Ru-Co-Ni compound Ru2Co3Ni2 [Cm, no. 8] by HISS => density of states within about 0.4 eV of the Fermi level 0.293 states/eV per atom, spin polarisation near the Fermi level -31.87 %, largest spin moment on one atom 2.227 μB
Cr4N [Fdd2], (010) surface, 4.6 Å film by PBEsol+DMFT => largest lasting moment of a d shell in the paramagnet 1.755 μB, largest instantaneous moment of a d shell 2.608 μB
chalcopyrite zinc silicon arsenide, Ni atom occupying a Si lattice site, 1 out of 10 by HSE => calculated widest gap near the Fermi level 1.019 eV, calculated gap between filled and empty levels 0.000 eV [observed: undoped ZnSiAs2 (I-42d): band gap = 1.74 eV]
Fe3Ga [Pm-3n], neutral Fe-on-Ga antisite, 32-atom cell by r²SCAN => density of states within about 0.4 eV of the Fermi level 0.600 states/eV per atom, spin polarisation near the Fermi level -38.99 %, net spin moment of the cell 63.61 μB, largest spin moment on one atom 2.798 μB
W-Ir-Rh compound WIr2Rh [Amm2, no. 38], neutral Ir vacancy defect (site 3 of 3), cell size N_atoms = 32 by HISS => density of states within about 0.4 eV of the Fermi level 0.428 states/eV per atom
ScHfN2 (scandium hafnium nitride) [P4/mmm, no. 123], (110) slab, film thickness 9.0 Å by r²SCAN (remark: doubtful) => work function 1.93 eV
Co-Pt compound CoPt5 [Cmmm, no. 65], (010) slab, film thickness 5.8 Å by HSE => density of states within about 0.2 eV of the Fermi level 0.418 states/eV per atom, largest spin moment on one atom 2.578 μB
Pb4Hf3TiO12 (lead hafnium titanium oxide) [Pm, no. 6] by GAM (remark: doubtful: it includes the strain energy of another functional's geometry) => formation energy -2.17 eV/atom
Ta-Co-Cu-Al compound TaCoCuAl [F-43m, no. 216], Rh atom occupying a Co lattice site, 1 out of 8 by r²SCAN => substitution energy -0.86 eV
Mg2ZnO3 (magnesium zinc oxide) [Cmc21, no. 36], (100) slab, film thickness 4.9 Å by HSE => calculated band gap 3.77 eV
wolframite-type scandium tantalate [P2/c, no. 13], Cu atom occupying a Sc lattice site, 1 out of 4 by HSE => substitution energy 9.68 eV
Ru3Sn7 [Im-3m] by GGA-PBEsol => calculated gap between filled and empty levels 0.000 eV
Ti-V-W compound Ti2V4W3 [P-3m1, no. 164], (11-20) slab, film thickness 8.7 Å by MACE-MPA-0 (machine-learned potential) => surface energy 2.37 J/m2
Ag2SnTe3 (silver tin telluride) [Fdd2, no. 43], Bi atom occupying a Te lattice site (site 1 of 3), 1 out of 12 by optB88-vdW (remark: doubtful: it includes the strain energy of another functional's geometry) => substitution energy 0.53 eV
RbNaLiAsCl6 [R3, no. 146] by GGA-PBEsol (remark: doubtful) => hole mass (harmonic mean over directions) 4.776 m_e
MgZrTiO5 [Cm], neutral Ti-on-Zr antisite (site 1 of 2), 48-atom cell by r2SCAN+D3(BJ)-ATM => calculated widest gap near the Fermi level 3.427 eV, calculated gap between filled and empty levels 3.427 eV
La2CrO6 (lanthanum chromium oxide) [C2/c, no. 15], (001) slab, film thickness 12.0 Å by HISS+SOC => calculated band gap 3.72 eV [observed: bulk La2CrO6 (C2/c): band gap = 2.39 eV (powder, diffuse reflectance absorption edge)]
Ti-Pd-Al compound Ti3PdAl2 [Cmmm, no. 65] by r2SCAN+SOC => density of states within about 0.4 eV of the Fermi level 0.934 states/eV per atom
Ca2MgO3 (calcium magnesium oxide) [Immm, no. 71], (001) slab, film thickness 4.9 Å by HSEsol => electron affinity 1.26 eV
K2ZnBr4 [P21/m], neutral Zn vacancy, 28-atom cell by PBE0 => calculated gap between filled and empty levels 2.986 eV
Y3PtAl3Ge2 (yttrium platinum aluminum germanide) [P-62m, no. 189], (10-10) slab, film thickness 18.0 Å by HSE => calculated band gap 0.00 eV
Cu2CdSiS3Te [Cm, no. 8], As atom occupying a S lattice site (site 1 of 2), 1 out of 12 by PBEsol+D3 => calculated widest gap near the Fermi level 0.340 eV, calculated gap between filled and empty levels 0.000 eV
Ga3AlBAs5(010) surface [Cm, no. 8], film thickness 7.7 Å by mBEEF => electron affinity 4.28 eV
Ir-Co-Zn compound Ir2CoZn [I-4m2, no. 119], (100) slab, film thickness 5.5 Å by r²SCAN => density of states within about 0.2 eV of the Fermi level 0.780 states/eV per atom, spin polarisation near the Fermi level -24.66 %, largest spin moment on one atom 2.021 μB